| formula | space group | system | expt. | functional | remark | result |
|---|---|---|---|---|---|---|
| Ge5 Si3 | P-43m | - | - | PET-OMat-S (machine-learned potential) | without LO-TO splitting | highest optical phonon frequency at Γ 392 cm⁻¹ |
| Sb2 Se1 Te2 | - | two-dimensional structure | - | WC | - | electron effective mass m* 0.10 mₑ |
| Cr2 Sb1 Te2 | P6_3/mmc | - | - | HSE06 | - | net spin moment 1.16 μ_B/atom |
| cubic perovskite PbSnO3 | - | external pressure of 5 GPa | PbSnO3 (Fd-3m) at ambient pressure: volume = 15.39 Å³/atom (diffraction) | MACE-MPA-0 (machine-learned potential) | - | mean atomic volume 13.6 A^3/atom |
| KBa2Co3O6 | Fmm2 | - | - | PBE+U | - | net spin moment 0.25 μ_B/atom |
| Cd1 O6 V2 | Fm-3m | external pressure of 20 GPa | - | PBEsol | doubtful: the gap is so narrow that the bands may be crossed or inverted | calculated minimum direct band gap 0.070 eV |
| Mg2 S1 Se1 | R-3m | +2.4% (11-20) biaxial strain, out-of-plane dimension fixed | - | PBEsol+D3(BJ) | without LO-TO splitting | highest optical phonon frequency at Γ 351 cm⁻¹ |
| Mo2 S3 Se1 | - | two-dimensional structure | - | PBEsol | - | ΔH_f -0.91 eV atom⁻¹ |
| hexagonal diamond (C) | - | external pressure of 8 GPa | C (P63/mmc) at ambient pressure: volume = 5.56 Å³/atom (diffraction) | PET-MAD-S 1.6+D3(BJ) (machine-learned potential) | - | mean atomic volume 5.5 A^3/atom |
| Al1 As2 Ga1 | F-43m | - | - | PBE0 | - | calculated band gap 2.40 eV |
| Cr1 F6 K1 Rb2 | Fm-3m | - | volume = 17.14 Å³/atom (diffraction) | WC | - | mean atomic volume 16.7 A^3/atom |
| Hf1 O8 Ti2 V1 | Pm | - | - | LDA | - | calculated band gap 0.00 eV |
| Ag2 Cd1 F8 V1 | I-4 | - | - | r2SCAN | - | net spin moment 0.08 μ_B/atom |
| Ca2ZrTiO6 | P4/mmm | - | - | SevenNet-l3i5 (machine-learned potential) | without LO-TO splitting | highest optical phonon frequency at Γ 832 cm⁻¹ |
| Fe4 P1 Sb1 | P4mm | - | - | PW91 | - | calculated band gap 0.00 eV |
| Fe3 S1 Se2 | P-6m2 | -2.4% uniaxial deformation along [1-100], cell otherwise fixed | - | PBE | - | electronic density of states near the Fermi level (within about 0.4 eV) 1.060 states/eV per atom; spin polarization around the Fermi energy -34.30 %; maximum local spin moment 2.721 μB; strain-induced change in total energy 1.867 meV/atom; σ (uniaxial, tension positive) -1.692 GPa |